First-principles data

With DFT (LDA), we obtain for beta-indium(III) iodide (ε_biax = -3% in the (001) plane) a calculated E_gap of 1.65 eV. Experimentally, unstrained InI3 (P21/c) has a band gap of 2.71 eV (powder, diffuse reflectance).
With DFT-PBE, we obtain for Ti4B3C (space group Pm) (+1.6% biaxial strain in the (001) plane) an average volume per atom of 10.5 Å3/atom.